Simulation summary

PbF2 (Fm-3m)
functional: DFT-PBEsol
computed direct gap E_g,dir: 4.454 eV
experiment: band gap 5.84 eV (298 K, reflectance)